Computed values

Crystal; Space group; System; Theory; Remark; Result; measured
CdHg₅S₂Se₄; P1; -; MACE-MPA-0 (machine-learned potential); -; bulk modulus 42 GPa; -
CaBiS₂Br; C2/m; biaxially strained by +3% in the (010) plane; MACE-MPA-0 (machine-learned potential); -; cell volume per atom 29.6 A^3/atom; -
Sc3Pd2Ag; P4/mmm; -; HSE03; -; DOS near EF (about ±0.2 eV) 0.552 states/eV per atom; -
Ta₂ZrN₃; P6̄2c; -; HISS+SOC; -; computed Eg 0.00 eV; -
AgZn₂InO₄; I4̄2m; -; HSE06; -; computed Eg 1.20 eV; -
VZn₃; P6₃/mmc; -; TPSS; doubtful; spin polarization near the Fermi level 5.20 %; -
CsAuMgTe₂; Cmme; -; r2SCAN; without LO-TO splitting; maximum zone-center phonon frequency (no LO-TO splitting) 285 cm-1; -
C15 TaV₂; -; -; r2SCAN; -; cell volume per atom 15.0 A^3/atom; volume = 15.29 Å³/atom (diffraction)